{"compound": "Cu2ZnSnSe3S", "space_group": "P1, no. 1", "method": "rev-vdW-DF2", "volume [Å³/atom]": 23.1}
{"compound": "GaB3As4", "space_group": "P-43m, no. 215", "method": "PET-MAD-S 1.6 (machine-learned potential)", "volume [Å³/atom]": 15.8}
{"compound": "GeSc2Se4", "space_group": "I-4m2", "method": "PET-OMAD-S (machine-learned potential)", "volume [Å³/atom]": 22.7}
{"compound": "Ti2V4TaNbSi8", "space_group": "Amm2, no. 38", "method": "PET-MAD-S 1.6 (machine-learned potential)", "remark": "doubtful: it relaxed to a cell whose proportions differ from the given one's by over 8%", "volume [Å³/atom]": 14.1}
{"compound": "In4Ga2P3As3", "space_group": "Cm, no. 8", "method": "DFT (PBEsol)", "volume [Å³/atom]": 24.9}
{"compound": "dinickel boride", "space_group": "I4/mcm, no. 140", "lab value": "volume = 8.82 Å³/atom (diffraction)", "method": "DFT (PBEsol)", "volume [Å³/atom]": 8.5}
{"compound": "Ga4SbP3", "space_group": "P-43m, no. 215", "method": "DFT (PBEsol)", "volume [Å³/atom]": 22.0}
{"compound": "Ta4AsP3", "space_group": "Cm, no. 8", "method": "PET-OMat-S (machine-learned potential)", "volume [Å³/atom]": 16.3}